[r2SCAN] Ca15OsO16 [Cmmm]: D_calc = 4.05 g/cm^3, formation energy with respect to competing phases = 94 meV atom⁻¹, atomization energy per atom = 5.64 eV per atom
[r2SCAN] orthorhombic Mn2Fe2Rh5Hg3 [Pmm2, orthorhombic]: formation energy per atom = -0.21 eV per atom
[HSE06] kyanite (Al2SiO5) [P-1]: calculated band gap = 7.76 eV [observed: band gap 9.4 eV (kyanite, 300 K, normal-incidence specular reflectance)]
[r2SCAN] SrNbO3 [Cmcm]: modulus of rigidity = 81 GPa, Young's modulus = 208 GPa
[r2SCAN+rVV10] rhombohedral SnNbS2 [R-3m, rhombohedral]: cell volume per atom = 20.9 Å³ per atom [observed: SnNbS2 (P63/mmc): volume 20.78 Å³/atom (diffraction)]
[r2SCAN] tetragonal KCu4Se3 [P4/mmm, tetragonal]: formation energy per atom = -0.46 eV per atom
[HSEsol] orthorhombic CsCuAl2Se4 [Ima2, orthorhombic]: cell volume per atom = 30.9 Å³ per atom
[BEEF-vdW, on RPBE's structures] half-Heusler MgPtSb(111) surface [F-43m, cubic], slab: large: E_ads(Cl) from BEEF-vdW = -1.80 eV
[r2SCAN] hexagonal MgRe2N4 [P6_3/mmc, hexagonal]: bulk modulus B = 207 GPa
[PBEsol] CsTi50 [I4/m]: D_calc = 4.85 g/cm^3, formation energy with respect to competing phases = 156 meV atom⁻¹, total DOS at the Fermi energy = 1.65 per eV per atom
[r2SCAN] InCr6Te8 [P-3m1]: D_calc = 6.27 g/cm^3, formation energy with respect to competing phases = 53 meV atom⁻¹, atomization energy per atom = 3.15 eV per atom, total DOS at the Fermi energy = 0.30 per eV per atom
[r2SCAN] CaFe2O4-type NaV2O4: calculated band gap = 0.00 eV